compound & symmetry & case & expt. & functional & result \\
\hline
MgZn4SSe4 & R3m & Bi substituting for Zn (site 2 of 4), 1 in 12 & - & PBEsol & unit-cell parameter a 4.033 Å; unit-cell parameter c 49.32 Å; average nearest-neighbor distance at the 4-coordinate dopant site 2.826 Å; change in cell volume per atom 3.425 % \\
VMoS4 & #164 & - & - & PBE+D3(BJ) & unit-cell parameter a 3.144 Å; unit-cell parameter c 23.65 Å \\
pyrite-type zinc diselenide & - & - & a = 6.293 Å & PBEsol & unit-cell parameter a 6.244 Å \\
alpha-stannous oxide & #129 & N dopant on an O site, 25% N doping & - & r2SCAN+D3(BJ) & unit-cell parameter a 3.782 Å; unit-cell parameter c 4.666 Å; average nearest-neighbor distance at the 4-coordinate dopant site 2.149 Å; change in cell volume per atom -3.203 % \\
Al2Ga4As5N & #6 & - & - & r2SCAN & unit-cell parameter a 6.697 Å; unit-cell parameter b 3.859 Å; unit-cell parameter c 9.430 Å \\
AlInNSb & #160 & C dopant on a N site, sublattice concentration 1/7 & - & LDA & unit-cell parameter a 3.821 Å; unit-cell parameter c 19.73 Å; average distance from the dopant site to its nearest neighbor 1.928 Å; change in cell volume per atom -0.307 % \\
InBP2 & #115 & Zn dopant on an In site, sublattice concentration 1/8 & - & PBE & unit-cell parameter a 3.551 Å; average nearest-neighbor distance at the 4-coordinate dopant site 2.367 Å; change in cell volume per atom -2.061 % \\
Al2Ga4N5P & #156 & O dopant on a N site (site 5 of 5), 20% O doping & - & PBE & unit-cell parameter a 3.326 Å; unit-cell parameter c 16.27 Å; average nearest-neighbor distance at the 4-coordinate dopant site 1.992 Å; change in cell volume per atom 2.660 % \\
In2Ga2As3Sb & Amm2 & Pb substituting for In, 25% Pb & - & PBE & unit-cell parameter a 4.344 Å; unit-cell parameter b 8.653 Å; unit-cell parameter c 12.36 Å; average nearest-neighbor distance at the 4-coordinate dopant site 2.823 Å; change in cell volume per atom 2.797 % \\
GaIr4Zr2Sr2 & #12 & Hf dopant on a Zr site, 25% Hf doping & - & PBE & unit-cell parameter a 11.13 Å; unit-cell parameter b 4.189 Å; unit-cell parameter c 8.660 Å; average nearest-neighbor distance at the 5-coordinate dopant site 2.752 Å; change in cell volume per atom -0.158 % \\
AgCa2Ge & #38 & - & - & PBEsol & unit-cell parameter a 4.569 Å; unit-cell parameter b 3.876 Å; unit-cell parameter c 11.20 Å; mass density 4.364 g/cm^3; average nearest-neighbor distance 2.922 Å; separation of the closest pair of atoms 2.764 Å \\
SnMoSSe3 & Cm & - & - & PBE+D3(BJ) & unit-cell parameter a 13.05 Å; unit-cell parameter b 6.765 Å; unit-cell parameter c 6.318 Å; mass density 6.108 g/cm^3; average nearest-neighbor distance 2.528 Å; conventional unit-cell parameter β 109.5 deg \\
thortveitite-type magnesium pyroarsenate & - & - & a = 6.567, b = 8.524, c = 4.739 Å (X-ray diffraction, on the paper's own axes), density = 4.004 g/cm³ (thortveitite type, X-ray density) & r2SCAN & unit-cell parameter a 6.530 Å; unit-cell parameter b 8.537 Å; unit-cell parameter c 4.783 Å; mass density 3.971 g/cm^3; average nearest-neighbor distance 1.752 Å; conventional unit-cell parameter β 103.2 deg \\
tungsten disulphide & - & isolated sheet & - & PBEsol & unit-cell parameter a 3.146 Å; average nearest-neighbor distance 2.400 Å; thickness d from the bottommost to the topmost atom 3.137 Å; average nearest-neighbor distance around W (CN = 6) 2.400 Å \\
MgSnO2 & Pm & - & - & r2SCAN+D3(BJ) & unit-cell parameter a 6.510 Å; unit-cell parameter b 4.037 Å; unit-cell parameter c 7.053 Å \\
ditantalum silicide & #140 & - & a = 6.157 Å (tetragonal), density = 13.5 g/cm³ (C16, calculated from lattice constants) & PBE & unit-cell parameter a 6.193 Å; unit-cell parameter c 5.083 Å; mass density 13.29 g/cm^3; average nearest-neighbor distance 2.609 Å; separation of the closest pair of atoms 2.542 Å \\